We ran HSE12s on HfZr2Pt2NiAl3 [Imm2] (remark: doubtful: it includes the strain energy of another functional's geometry) and found that its ΔE vs. Amm2 order is -10.63 meV atom⁻¹. We ran r2SCAN+SOC on NbMo [C2/m] and found that its electronic density of states near the Fermi level (within about 0.2 eV) is 0.619 states/eV per atom. When TaRhCo4 [F-43m] is calculated with HSE06 (remark: doubtful; without LO-TO splitting), the maximum zone-center phonon frequency (no LO-TO splitting) is 364 cm⁻¹. We ran LAK on In1 Mg2 O6 Sb1 [#146] and found that its median optical transition energy E_med is 10.16 eV. When In2Au4SbBi [Cmme] is calculated with HSE06, the computed band gap is 0.0 eV. We ran MACE-MPA-0 (machine-learned potential) on Be1 Cd1 Mg4 S6 [#10] and found that its mean atomic volume is 18 Å³/atom. When Pt5Mn [P4/mmm] is calculated with OFR2 (remark: not the ground state), the ΔHf is -0.2 eV atom⁻¹. When dipotassium oxide [#62] is calculated with optB88-vdW, the mean atomic volume is 20 Å³/atom. As measured, K2O (Fm-3m) has a volume of 22.22 Å³/atom (diffraction).